Calculated properties

When Li3TcH6 (space group Pnnm) is calculated with r2SCAN, the opaque-surface solar absorptance α_sol is 69 %, the visible light transmission (VLT) through a 10 nm film is 76 %, the hyperbolic spectral bandwidth Δ(ħω) is 0.75 eV and the average interband dielectric loss factor ε″ over the 800–2500 nm band is 8.8.

When MgCu2-type SrAl2 (space group #227) is calculated with r2SCAN, the electric field gradient (EFG) V_zz at strontium nuclei is 0.00 ×10²¹ V/m², the electric field gradient (EFG) V_zz at aluminum nuclei is 1.00 ×10²¹ V/m², the (V_xx − V_yy)/V_zz at the Al site is 0.00, the magnitude of e²qQ/h at the Al site is 3.53 MHz and the max. NQR freq. (Al) is 1.06 MHz.

When monoclinic Y6Bi3SbSe2 (space group #12) is calculated with r2SCAN+rVV10, the atomic volume is 28.3 Å^3/atom.

When monoclinic Pd3Au2Zn4 (space group #12) is calculated with r2SCAN, the perceptual lightness L* is 84, the CIELAB a* is 2, the colour coordinate b* is 17 and the CIE 1976 a,b chroma is 17.

When monoclinic Ba6MgIn2 (space group #12) is calculated with r2SCAN, the (ρλ)_max (worst transport axis) is 123 ×10⁻¹⁶ Ω m² and the spin polarisation of the current is 75 %.

We ran r2SCAN on tetragonal Co2Pt3 (space group #139) and found that its distance between the nearest cobalt and platinum atoms is 2.62 Å.

We ran r2SCAN+rVV10 on triclinic C16H30N4O2S2 (space group #2) and found that its C 2p orbital occupancy per atom is 2.8, its occupied C 2p band center relative to the valence band maximum is -5.34 eV, its H 1s orbital occupancy per atom is 0.7, its occupied H 1s band center relative to the valence band maximum is -5.54 eV, its O 2p orbital occupancy per atom is 4.7 and its occupied O 2p band center relative to the valence band maximum is -3.95 eV.

When monoclinic Rb2PbCeS4 (space group #10) is calculated with r2SCAN+rVV10, the average QTAIM charge of Rb is 0.80 e, the average QTAIM charge of Pb is 1.06 e, the average QTAIM charge of Ce is 1.97 e and the average QTAIM charge of S is -1.16 e.

When orthorhombic Ag5Au6Ga (space group #71) is calculated with r2SCAN, the electric field gradient (EFG) V_zz at gallium nuclei is -1.37 ×10²¹ V/m², the (V_xx − V_yy)/V_zz at the Ga site is 0.20, the magnitude of e²qQ/h at the Ga site is 5.68 MHz and the max. NQR freq. (Ga) is 2.86 MHz.

When tetragonal GaTiTaO6 (space group #102) is calculated with r2SCAN, the elastic stiffness constant C11 is 301 GPa, the elastic stiffness constant C12 is 197 GPa, the elastic stiffness constant C13 is 169 GPa, the elastic stiffness constant C33 is 483 GPa, the elastic stiffness constant C44 is 120 GPa and the elastic stiffness constant C66 is 216 GPa.

We ran r2SCAN+rVV10 on monoclinic Rb3U2PuTe6 (space group #12) and found that its electron effective mass along b is 0.69 m₀.

When tetragonal Ba5ZnIn4 (space group #123) is calculated with r2SCAN, the ε_1 at 633 nm is -9.3 and the imaginary part of the dielectric constant at a wavelength of 633 nm is 15.

When monoclinic C19H19NS (space group #4) is calculated with r2SCAN+rVV10 shifted to the HSE06 gap, the refractive index (589 nm, 26° from c) is 1.75, the real part of the refractive index at 589 nm with the electric field 28° off the a axis is 1.76 and the refractive index along the b axis at 589 nm is 2.01.

When TbRhIn5 (space group P4/mmm) is calculated with r2SCAN, the atomic volume is 22.8 Å^3/atom. Measurements on it find a volume of 22.48 Å³/atom (293 K, diffraction).

When trigonal Ra3CaU2O9 (space group #164) is calculated with r2SCAN+U, the net magnetic moment μ is 0.00 μB/atom.

When monoclinic NdNiB5O10 (space group #14) is calculated with r2SCAN+U, the paramagnetic Curie temperature θ_p with 4f moments omitted is 0.71 K.

When tetragonal VMnRu2 (space group #123) is calculated with r2SCAN, the distance between the nearest vanadium and ruthenium atoms is 2.56 Å and the distance between the nearest manganese and ruthenium atoms is 2.65 Å.

We ran r2SCAN+rVV10 on monoclinic C6H7BrO4 (space group #4) and found that its distance between the nearest carbon and hydrogen atoms is 1.09 Å, its distance between the nearest carbon and oxygen atoms is 1.20 Å and its distance between the nearest carbon and bromine atoms is 2.03 Å.

When La2ZnHfO6 (space group R-3) is calculated with r2SCAN, the average atomic basin volume of lanthanum from Bader analysis is 18.3 Å3, the average atomic basin volume of zinc from Bader analysis is 8.5 Å3, the average atomic basin volume of hafnium from Bader analysis is 9.5 Å3 and the average atomic basin volume of oxygen from Bader analysis is 12.9 Å3.

We ran r2SCAN on tetragonal Pd5SbSe (space group #123) and found that its hyperbolic spectral bandwidth Δ(ħω) is 0.00 eV and its average interband dielectric loss factor ε″ over the 800–2500 nm band is 30.

We ran r2SCAN+rVV10 on monoclinic LaGaSe2 (space group #5) and found that its elastic stiffness constant C11 is 126 GPa, its elastic stiffness constant C12 is 19.7 GPa, its elastic stiffness constant C13 is 35.3 GPa, its elastic stiffness constant C22 is 133 GPa, its elastic stiffness constant C23 is 37.3 GPa and its elastic stiffness constant C33 is 138 GPa.

We ran r2SCAN on orthorhombic Y5Mg2Ni2 (space group #64) and found that its nearest-neighbour spacing d(Ni–Ni) is 2.40 Å, its distance between the nearest yttrium and nickel atoms is 2.86 Å and its distance between the nearest yttrium and magnesium atoms is 3.30 Å.

We ran r2SCAN on orthorhombic ordered Mg0.5Zn0.5O (space group #26) and found that its elastic stiffness constant C11 is 209 GPa, its elastic stiffness constant C12 is 114 GPa, its elastic stiffness constant C13 is 103 GPa, its elastic stiffness constant C22 is 201 GPa, its elastic stiffness constant C23 is 102 GPa and its elastic stiffness constant C33 is 185 GPa.

When tetragonal LiBO2 (space group #122) is calculated with r2SCAN shifted to the HSE06 gap, the ordinary refractive index at 589 nm is 1.66 and the refractive index n_c at 589 nm is 1.67.